{"compound": "Pd3Nb2Se8", "space_group": "#55", "system": "(001) plane strained biaxially by +2%, remaining dimensions unchanged", "method": "DFT (PBEsol)", "electron band mass [m₀]": 0.45}
{"compound": "ZnO", "space_group": "F-43m", "system": "+1.5% biaxial strain in the (111) plane", "method": "DFT-LDA", "volume [Å3/atom]": 11.7, "expt.": "unstrained ZnO (P63mc): volume = 11.90 Å³/atom (293 K, diffraction)"}
{"compound": "tin diselenide", "system": "nanosheet", "method": "PET-OMAD-S (machine-learned potential)", "remark": "without LO-TO splitting", "highest phonon wavenumber at q = 0 (without LO–TO splitting) [cm^-1]": 256}
{"compound": "mercurous chloride", "space_group": "#221", "method": "DFT-LDA", "remark": "doubtful: it includes the strain energy of another functional's geometry", "energy per atom referenced to the I4/mmm structure [meV/atom]": 428.3}
{"compound": "ScBiAl2O6", "space_group": "#146", "system": "+0.8% axial strain in the [0001] direction", "method": "mBJ", "orientationally averaged effective hole mass (harmonic average) [m₀]": 1.886}
{"compound": "KNaTa2O6", "space_group": "#123", "method": "DFT (PBE)", "B_0 [GPa]": 192}
{"compound": "Ag3Al5", "space_group": "#38", "method": "DFT (PBEsol)", "volume [Å3/atom]": 16.2}
{"compound": "Sr2ZrHfO6", "space_group": "#123", "system": "at p = 4 GPa", "method": "r2SCAN meta-GGA", "remark": "doubtful", "orientationally averaged effective hole mass (harmonic average) [m₀]": 1.239}